Calculated properties

Ti$_{5}$Pt$_{3}$ (P4/mmm, tetragonal) by MACE-MPA-0 (machine-learned potential) (remark: doubtful: it relaxed to a cell whose proportions differ from the given one's by over 8%) → V/N 16.0 Å³/atom
ZrO2 (P42/nmc) by MACE-MPA-0 (machine-learned potential) → V/N 11.8 Å³/atom; vs expt.: volume = 11.13 Å³/atom (diffraction)
CoNiP (P4/nmm, tetragonal) by MACE-MPA-0 (machine-learned potential) → V/N 10.9 Å³/atom
InAlSb2 (P3m1) by PET-OMat-S (machine-learned potential) → V/N 33.3 Å³/atom
CuAlO$_{2}$ (copper aluminum oxide) (R3m, rhombohedral) by GGA-PBEsol → V/N 11.0 Å³/atom; vs expt.: CuAlO2 (R-3m): volume = 10.04 Å³/atom (diffraction)
Ni$_{5}$GaP (P4/mmm, tetragonal), biaxial ε$_{∥}$ = -1%, (100) plane by PET-OMAD-S (machine-learned potential) → V/N 11.1 Å³/atom
Nb$_{5}$CoZn$_{4}$ (P4/mmm, tetragonal) by r²SCAN → V/N 15.6 Å³/atom
Ti$_{4}$PtS$_{10}$ (C2/m, monoclinic) by r2SCAN+rVV10 → V/N 19.3 Å³/atom
CdS (cadmium sulfide) (P3m1, trigonal) by r²SCAN → V/N 25.4 Å³/atom; vs expt.: CdS (F-43m): volume = 24.81 Å³/atom (diffraction)
GeSn$_{8}$C (Cm, monoclinic) by GAM → V/N 32.6 Å³/atom
SnSbSe$_{2}$ (P2$_{1}$/m, monoclinic), biaxial ε$_{∥}$ = -1%, (001) plane by r²SCAN → V/N 28.8 Å³/atom
LaFeSi (P4/nmm, tetragonal), biaxial ε$_{∥}$ = +1.5%, (100) plane by GGA-PBEsol → V/N 19.6 Å³/atom
HfGeO$_{4}$ (hafnium germanate) (Cmmm, orthorhombic) by rev-vdW-DF2 → V/N 11.2 Å³/atom; vs expt.: HfGeO4 (I41/a): volume = 10.34 Å³/atom (diffraction)
PdAu$_{6}$Al (P4/mmm, tetragonal) by GGA-PBEsol → V/N 16.3 Å³/atom
ZrCo$_{5}$ (F$\bar{4}$3m, cubic) by HISS → V/N 14.0 Å³/atom
ZrTeSe (P$\bar{3}$m1, trigonal) by HSE06+D3(BJ) → V/N 25.8 Å³/atom
ScYO$_{3}$ (R$\bar{3}$, rhombohedral) by MACE-MPA-0 (machine-learned potential) → V/N 14.7 Å³/atom
Ga$_{8}$Si$_{3}$GeO$_{4}$ (C2, monoclinic), biaxial ε$_{∥}$ = +1.5%, (100) plane by GGA-PBEsol → V/N 16.9 Å³/atom
Mg$_{2}$ZnSnSe$_{4}$ (Pmm2, orthorhombic) by GGA-PBEsol → V/N 21.5 Å³/atom
Hf$_{4}$SnSe$_{6}$Te$_{4}$ (P3m1, trigonal) by r2SCAN+rVV10 → V/N 27.8 Å³/atom
MgIrAgIn (P4$_{2}$/mmc, tetragonal) by GGA-PBEsol → V/N 16.7 Å³/atom
RbErS$_{2}$ (R$\bar{3}$m, rhombohedral) by SOGGA (remark: doubtful: the cell may not be fully relaxed) → V/N 26.0 Å³/atom; vs expt.: volume = 26.67 Å³/atom (293 K, diffraction)
MoPt$_{3}$ (P6$_{3}$/mmc, hexagonal) by vdW-DF → V/N 16.2 Å³/atom
Lu$_{2}$Co$_{3}$NiSi$_{4}$ (C222, orthorhombic) by r²SCAN → V/N 14.0 Å³/atom
Cr2Rh2CoNi (Pm) by vdW-DF2 → V/N 12.9 Å³/atom
MnInSi (Pnma, orthorhombic) by GGA-PBEsol → V/N 14.7 Å³/atom
CrAl (Fd-3m), -1.5% biaxial strain in the (110) plane by PET-OMat-S (machine-learned potential) → V/N 12.8 Å³/atom
Si6CSn4Ge (P1), at 6 GPa by GGA-PBEsol → V/N 20.8 Å³/atom
KH$_{2}$PO$_{3}$S (Cm, monoclinic), biaxial ε$_{∥}$ = +1%, (001) plane by GGA-PBEsol → V/N 14.4 Å³/atom; vs expt.: unstrained KH2PO3S (Cm): volume = 14.40 Å³/atom (293 K, diffraction)
SnSe2 (Pbcn) by GGA-PBEsol → V/N 28.1 Å³/atom; vs expt.: SnSe2 (P-3m1): volume = 25.73 Å³/atom (diffraction)
HfZr2S3Se3 (Cm), -0.8% biaxial strain in the (001) plane by rev-vdW-DF2 → V/N 23.4 Å³/atom
RuCo$_{2}$NiAl$_{4}$ (P4/mmm, tetragonal), biaxial ε$_{∥}$ = +2.4%, (100) plane by r²SCAN (remark: doubtful) → V/N 12.4 Å³/atom